Calculated properties

r²SCAN+U predicts that tetragonal Ra₂CoPdO₄ in I4/mmm has a magnetic moment per atom of 0.0 μB/atom.
PBE predicts that orthorhombic Rb₂NaAgTe₂ in Pccm has a magnetic moment per atom of 0.0 μB/atom.
r²SCAN+rVV10 predicts that trigonal Ca₃SiI₂ in P3̄m1 has an enthalpy of formation of -1.0 eV/atom.
r²SCAN+rVV10 predicts that orthorhombic rubidium germanium tribromide in Pna2₁ has a magnetic moment per atom of 0.0 μB/atom.
r2SCAN gives Ba2AcBiO6 in Fm-3m a calculated Eg of 2.8 eV.
r2SCAN gives tetragonal GdMg₄Pd₂Ag₃ in I4/m a highest magnetic moment on any atom of 7.11 Bohr magnetons, a magnetic polarization J of 0.46 T, a magnitude of the spin polarisation of the Fermi-level density of states of 13 % and a min(E_non-FM) − EFM of 1 meV per magnetic atom.
r2SCAN predicts that orthorhombic barium vanadium trisulfide in Cmc2₁ (remark: the magnetic order is undecided) has a magnetic moment per atom of 0.0 μB/atom.
r²SCAN+D4 predicts that Cl2O4 in P21/m has a density of 2.12 g cm⁻³ and an E_compound − E_competing phases of 246 meV atom⁻¹.
r2SCAN gives hexagonal Cr₂SiB₂ in P6₃/mmc (spin-restricted) a density of 5.30 g cm⁻³, a cohesive energy Ec of 4.95 eV/atom and a density of states at the Fermi energy of 0.342 per eV per atom.
r²SCAN+rVV10 predicts that hexagonal CsNbBr₃ in P6̄m2 has a density of 4.94 g cm⁻³.
PBE predicts that orthorhombic YbPtIn₂ in Cmcm has an enthalpy of formation of -0.7 eV/atom.
r2SCAN gives CrVO4-type aluminium orthophosphate an incompressibility of 135 GPa. Experimentally, it has a bulk modulus of 118 GPa.
r2SCAN predicts that orthorhombic ReNF in Pnma has a density of 9.96 g cm⁻³, a cohesive energy Ec of 5.26 eV/atom and a density of states at the Fermi energy of 0.24 per eV per atom.
r2SCAN gives orthorhombic CeFeSnH₂ in Cmcm a highest magnetic moment on any atom of 1.96 Bohr magnetons, a magnetic polarization J of 0.00 T, a magnitude of the spin polarisation of the Fermi-level density of states of 0.0 % and a min(E_non-FM) − EFM of -16 meV per magnetic atom.
r²SCAN+rVV10 predicts that cubic LiGeCl₃ in P2₁3 has a density of 2.66 g cm⁻³, an E_compound − E_competing phases of 72 meV atom⁻¹ and a cohesive energy Ec of 3.28 eV/atom.
r²SCAN+rVV10 predicts that orthorhombic Ti₄CBi₂ in Pmma has a magnetic moment per atom of 0.0 μB/atom.